Calculated properties

Compound & Space group & Case & Theory & Remark & Result & measured \\
\hline
hexagonal WReSe$_4$ & P$\bar{6}$m2 & - & r²SCAN & - & magnetic moment per atom 0.16 μ_B/atom & - \\
NbMo & Pm-3m & - & GGA-PBE & - & B$_0$ 215 GPa & - \\
rhombohedral CdMgSTe & R3m & - & GGA-PBE & - & minimum optical phonon frequency ω$_{min}$ at the Γ point (imaginary modes negative) 52.54 cm-1 & - \\
Ba2Mn2Sb2O & P63/mmc & -0.5% uniaxial strain along [0001] & GGA-PBE & - & mean ε$_{trans}$ 0.103 % & - \\
hawleyite (cadmium sulphide) & - & -2% uniaxial strain along [001] & r²SCAN & - & average volume per atom 25.2 A^3/atom & unstrained CdS (F-43m): volume 24.81 Å³/atom (diffraction) \\
rhombohedral VWCN & R3m & - & PET-OMAD-S (machine-learned potential) & - & minimum optical phonon frequency ω$_{min}$ at the Γ point (imaginary modes negative) 209.3 cm-1 & - \\
Al2CS & P3m1 & - & rSCAN & - & ΔH$_f$ -0.63 eV per atom & - \\
cubic MgNiCr$_4$O$_8$ & F$\bar{4}$3m & +2.4% biaxial strain in the (111) plane & DFT-LDA & - & maximum local spin moment 2.696 μB & - \\
orthorhombic NbWO$_4$ & Cmmm & +0.8% biaxial strain in the (001) plane & GGA-PBE & doubtful: the average over energy may be far from the value at the Fermi level itself, and can even change the other way & D(E) averaged from about 0.2 eV below to about 0.2 eV above E$_F$ 0.505 states/eV per atom & - \\
tetragonal bismuth oxyselenide (Bi$_2$O$_2$Se) & I4/mmm & at 1.5 GPa & GGA-PBE & - & minimum optical phonon frequency ω$_{min}$ at the Γ point (imaginary modes negative) 42.04 cm-1 & - \\
tetragonal K$_3$NbO$_8$ & I$\bar{4}$2m & - & GLLB-SC & - & calculated band gap 5.40 eV & - \\
tetragonal ZnGeO$_2$ & P4/nmm & - & DFT-LDA & - & average volume per atom 12.7 A^3/atom & - \\
trigonal SnSi$_5$C$_6$ & P3m1 & -4.5% uniaxial strain along [0001] & r2SCAN+D3(BJ)-ATM & - & calculated minimum vertical band gap 2.712 eV & - \\
GaAlAs2 & P3m1 & at 2 GPa & PET-OMat-S (machine-learned potential) & - & average volume per atom 23.0 A^3/atom & - \\
cobalt(II) chloride (CoCl$_2$) & - & two-dimensional crystal, +1% uniaxial strain in its plane, at right angles to a shortest lattice vector & r²SCAN & - & calculated band gap 1.57 eV & - \\
orthorhombic NbMnB$_2$ & Amm2 & spins alternating (100) planes & GGA-PBE & - & magnetic moment per atom 0.00 μ_B/atom & - \\
tetragonal KLaTi$_2$O$_6$ & P4/mmm & -3% uniaxial strain along [100] & DFT-LDA & - & average volume per atom 11.3 A^3/atom & - \\
tetragonal zinc(II) oxide (ZnO) & P4/mmm & - & DFT-LDA & - & average volume per atom 13.4 A^3/atom & ZnO (P63mc): volume 11.90 Å³/atom (293 K, diffraction) \\
Zn3SSeTe & Cm & -2.4% uniaxial strain along [010] & MACE-MPA-0 (machine-learned potential) & - & average volume per atom 24.0 A^3/atom & - \\
orthorhombic ordered Zr$_{0.25}$Ti$_{0.75}$Si & Pmm2 & - & GGA-PBEsol & doubtful: it includes the strain energy of another functional's geometry & ΔH$_f$ -0.59 eV per atom & - \\
rhombohedral ordered Ga$_{0.6}$In$_{0.4}$N & R$\bar{3}$m & - & HSEsol & - & calculated minimum vertical band gap 1.787 eV & Ga0.6In0.4N (alloy, P63mc): band gap 2.05 eV (film, optical transmission) \\
monoclinic VNbAs$_2$Cl$_2$ & P2/m & - & HSEsol & - & calculated band gap 0.00 eV & - \\
Sr2HfZrO6 & Pmm2 & at 6 GPa & r²SCAN & doubtful & calculated minimum vertical band gap 4.370 eV & - \\
orthorhombic Pb$_3$ZrNb$_2$O$_9$ & Cmmm & +2.4% biaxial strain in the (001) plane & r²SCAN & - & d$_{max}$ from Zr to its first coordination shell 2.150 Å; ε$_⊥$ (normal to the (001) plane) -1.442 % & - \\
tetragonal VCoB$_2$ & I$\bar{4}$m2 & - & GGA-PBEsol & - & average volume per atom 8.2 A^3/atom & - \\
monoclinic WMoS$_2$Se$_2$ & Pm & +3% biaxial strain in the (001) plane, other dimensions held & vdW-DF-cx & - & m$_e$* 0.43 m_e & - \\
orthorhombic Sr$_2$ScVO$_5$ & Ima2 & - & r²SCAN & - & magnetic moment per atom 0.22 μ_B/atom & - \\
α-magnesium orthosilicate & - & +1.6% uniaxial strain along [100], other dimensions held & r²SCAN & - & hole conductivity effective mass (directional harmonic mean) 2.220 m_e; total energy per atom referenced to zero strain 1.415 meV atom⁻¹; uniaxial stress σ (positive in tension) 3.213 GPa & - \\
cubic aluminum antimonide (AlSb) & F$\bar{4}$3m & - & WC & - & calculated minimum vertical band gap 1.413 eV & smallest direct gap 2.3 eV \\
orthorhombic KScTi$_2$O$_6$ & Pmm2 & - & GGA-PBEsol & - & ΔH$_f$ -3.02 eV per atom & - \\
rhombohedral ordered Mg$_{0.75}$Zn$_{0.25}$O & R$\bar{3}$m & - & revPBE & - & calculated band gap 3.42 eV & - \\
orthorhombic Ga$_3$As$_2$Sb & Imm2 & - & HSE06@PBE & - & calculated minimum vertical band gap 0.745 eV & - \\